Calculated properties

* Cu2NiO4 [R3m]: DFT-r2SCAN formation energy per atom -0.79 eV atom⁻¹
* Rb2Hg7 [P-3m1]: DFT-r2SCAN average volume per atom 31.4 A^3/atom
* Cs2PaF7 [Pmmn]: r2SCAN+rVV10 average volume per atom 21.8 A^3/atom; vs measured: Cs2PaF7 (C2/c): volume = 18.07 Å³/atom (100 K, diffraction)
* Al2Si2O5F4 [Cm]: DFT-r2SCAN average volume per atom 11.9 A^3/atom
* fergusonite lutetium orthoniobate [C2/c]: DFT-HSE06 calculated band gap E_g 5.21 eV
* CaCu4Ga [P-6m2]: the RPA on formation and cohesion (on PBEsol's orbitals) E_coh (RPA) 3.05 eV atom⁻¹, formation energy E_f at the RPA level -0.21 eV atom⁻¹
* Mg2Ti3N5 [I41/a]: DFT-r2SCAN bulk modulus 235 GPa
* Rb8(O2)Br6 [I4/mmm], start: HSE06: derived from G0W0 from HSE06 E_g(G0W0) − E_g(HSE06) 1.65 eV
* KSbTeO6 [Imma]: DFT-r2SCAN crystal density 4.88 g/cm³, ΔE vs. competing phases -79 meV atom⁻¹, cohesion energy 4.02 eV atom⁻¹
* Sr3Cr2W2O12 [P-4m2]: DFT-r2SCAN average volume per atom 12.3 A^3/atom
* KPF6 [P4/nmm]: r2SCAN+rVV10 crystal density 2.69 g/cm³, cohesion energy 4.25 eV atom⁻¹; vs measured: KPF6 (phase not stated): density = 2.55 g/cm³ (298 K)
* Eu4Bi2O [I4/mmm]: DFT-r2SCAN (remark: the magnetic order is undecided) magnetization M 4.00 Bohr magnetons per atom
* Pb2(BF4)F3 [P3]: DFT-PBE formation energy per atom -2.57 eV atom⁻¹
* KBaInP2 [Ima2]: DFT-PBE average volume per atom 31.4 A^3/atom
* LiPaN2 [Fm-3m]: DFT-r2SCAN average volume per atom 10.7 A^3/atom
* NaCr2F6 [P1]: r2SCAN+U crystal density 3.42 g/cm³, ΔE vs. competing phases 32 meV atom⁻¹
* KNdO2 [R-3m]: DFT-r2SCAN (remark: 4f levels left out) calculated band gap E_g 4.15 eV
* Fe3CrO6 [R32]: DFT-HSE06 calculated band gap E_g 3.36 eV
* Ca2CdSb2 [Pnma]: r2SCAN+rVV10 average volume per atom 29.3 A^3/atom; vs measured: volume = 29.25 Å³/atom (120 K, diffraction)
* Rb2VO2(AsO4) [P-1]: DFT-r2SCAN formation energy per atom -2.10 eV atom⁻¹
* LaSeI [Pmmn]: DFT-PBE magnetization M 0.00 Bohr magnetons per atom
* YbZnSi [P63/mmc]: DFT-r2SCAN bulk modulus 63 GPa
* CsThTa2N5 [P4/mmm]: DFT-HSE06 calculated band gap E_g 0.39 eV
* Na2CuCoF6 [P1]: DFT-r2SCAN maximum atomic magnetic moment μ_max 2.51 μ_B, magnetization 0.19 T, min(E_non-FM) − E_FM -34 meV per magnetic atom
* Cs2InGaH4 [P21/m]: DFT-r2SCAN crystal density 3.85 g/cm³, cohesion energy 2.27 eV atom⁻¹
* Sr2NiO2Br2 [I4/mmm]: r2SCAN linear response magnon bandwidth from linear-response theory 110 meV, Weiss constant θ from linear-response J_ij -360 K, spin-wave velocity (linear response) 48.8 km/s
* Cd2SnS4 [Imma], compare: mixture: RPBE against the same mixture RPBE reaction energy for formation from the competing phases 75 meV atom⁻¹
* sodium metaniobate [R3c]: DFT-HSE06 magnetization M 0.00 Bohr magnetons per atom
* Cs3Sn2HO3 [P-3m1], start: HSE06: GW (G0W0 from HSE06) calculated band gap E_g 3.28 eV
* Pb2InCl5 [Amm2]: HSEsol magnetization M 0.00 Bohr magnetons per atom
* Tl3Be2Br11 [P321]: DFT-r2SCAN electronic part of the relative permittivity at the r²SCAN level 4.87
* FeTiO3 [Cc]: r2SCAN+U crystal density 4.78 g/cm³; vs measured: FeTiO3 (ilmenite, R-3): density = 4.7 g/cm³ (specific gravity)